- KAgMnS2 (I-4m2): PW91 (remark: not the ground state) magnetization M 1.00 μB/atom
- GaB3N3As (Pmm2): PBE+D3(BJ) (remark: without LO-TO splitting) ω_max(Γ) 1298 cm-1
- Hf3Nb3Al2C4 (P-3m1), +0.75% uniaxial deformation along [0001]: DFT (PBE) unit-cell edge length a 3.209 Å, unit cell dimension c 19.52 Å, volumetric mass density 8.740 g/cc, average distance from each atom to its closest neighbor 2.339 Å, shortest Nb–X distance (X in the first shell) 2.188 Å, longest Nb–X distance (X = first-shell neighbor) 2.274 Å
- SrCu2P2O6 (I4/mcm): DFT (PBE) V/N 15.0 Å³/atom
- MnGa (Pm-3m): DFT (PBE) (remark: not the ground state) magnetization M 0.00 μB/atom
- Zr5Si3 (I4/mcm): optB88-vdW electronic density of states near the Fermi level (within about 0.4 eV) 0.932 states/eV per atom
- Sn2BiTaO6 (Amm2): DFT-LDA (remark: doubtful: it includes the strain energy of another functional's geometry) heat of formation -1.90 eV atom⁻¹
- O3-NaRhO2 (R-3m), biaxially strained by +1.5% in the (0001) plane, cell otherwise fixed: HSE06 hybrid DFT computed bandgap 3.11 eV; vs experiment: unstrained NaRhO2 (R-3m): band gap 1.8 eV (298 K, UV-vis diffuse reflectance)